First-principles data

Compound & Symmetry & System & Method & Calculated bandgap energy [eV] & experimental value \\
\hline
In2MnZnF6 & No. 225 & -2% isotropic strain within the (110) plane & PBEsol+DMFT & 3.50 & - \\
Sn3Si11 & R3m & on the lattice of Ge3Si11 & DFT (r2SCAN) & 0.00 & - \\
K2InTlI6 & No. 146 & - & HISS & 2.25 & - \\
In2Al2N3As & No. 6 & (001) in-plane biaxial strain of -3%, no out-of-plane cell relaxation & hybrid DFT (HSE06) & 0.00 & - \\
Rh2CuAl & No. 123 & - & hybrid DFT (HSE06) & 0.00 & - \\
Ba2HfZrO6 & Fm-3m & - & DFT (LDA) & 3.25 & - \\
Ga4AlAs3N2 & C2 & at 4 GPa & HISS & 1.99 & - \\
strontium orthostannate (Sr2SnO4) & No. 64 & under 2.5 GPa & DFT (PBEsol) & 3.15 & Sr2SnO4 (Cmce) at ambient pressure: optical gap 4.6 eV (roughly, at an unstated temperature, by optical absorption) \\